Computed values

Crystal  Symmetry  System  Functional  Remark  Result  expt.
magnesium zirconium nitride MgZr3N4  Pm-3m  -  HISS+SOC  -  VRH Poisson's ratio 0.216; longitudinal wave velocity of the polycrystalline aggregate 8.923 km s⁻¹; speed of sound (shear waves, polycrystal) 5.370 km s⁻¹; Debye temperature ΘD from the average sound velocity 784.1 K  -
manganese iron germanide MnFe6Ge  P-6m2  -  hybrid DFT (HSE06)  -  spin polarization near the Fermi level -47.84 %; max. atomic spin moment ms 4.023 Bohr magnetons  -
iron bismuth oxide FeBi6O12  R-3  -  CHGNet 0.3.0 (machine-learned potential)  -  lowest zone-centre optic mode frequency (negative when imaginary) 30.16 1/cm  -
rhodium cobalt carbide RhCo3C  Pm-3m  on the lattice of RhCo3N  DFT-PBEsol  -  net spin moment 0.90 Bohr magnetons per atom  -
intermetallic HfNi6Zn  P-6m2  -  SevenNet-l3i5 (machine-learned potential)  -  cell volume per atom 12.1 A^3/atom  -
KNbI5Cl  P1  -  GW (G0W0 from r²SCAN)  -  theoretical bandgap 1.65 eV  -
C8H6O4S2W  P-1  -  r²SCAN+rVV10  -  theoretical lowest direct bandgap 2.079 eV  -
intermetallic CrRu5  Cmmm  -  DFT-PBEsol  -  cell volume per atom 13.1 A^3/atom  -
yttrium germanide YGe2  Cmcm  -  SCAN  doubtful: it includes the strain energy of another functional's geometry  ΔHf -0.69 eV/atom  -
Sc3Pd2Sn4  P-6  -  PET-OMAD-S (machine-learned potential)  -  polycrystalline shear modulus in the Voigt-Reuss-Hill approximation 30.25 GPa; VRH Young's modulus 81.69 GPa; C11 134.6 GPa; C12 80.00 GPa; C13 69.01 GPa; C33 117.2 GPa  -
magnesium vanadium oxide MgV2O6  C2/m  -  AM05  doubtful: this method may have relaxed the cell to another structure than the given one  cell volume per atom 13.5 A^3/atom  volume 11.28 Å³/atom (diffraction)
Ti3S4Te2  P-3m1  -1.5% biaxial strain in the (0001) plane  rev-vdW-DF2  -  mean density of states in a window of roughly ±0.2 eV centred on EF 0.426 states/eV per atom; E_strain 4.779 meV/atom; mean in-plane normal stress in the tension-positive convention -2.228 GPa  -
magnesium cadmium iodide Mg2CdI6  C2/m  at 4 GPa  r²SCAN+D3(BJ)  -  electron band mass 0.54 m₀  -
BaLaP2O8  P-3m1  -  GAM  -  mean density of states in a window of roughly ±0.4 eV centred on EF 0.860 states/eV per atom  -
Ga5Al3Se7S  P3m1  at 1.5 GPa  mTASK  -  theoretical lowest direct bandgap 1.935 eV  -
lead fluoride PbF4  C2/c  -  r²SCAN+D3(BJ)  -  theoretical lowest direct bandgap 2.160 eV  -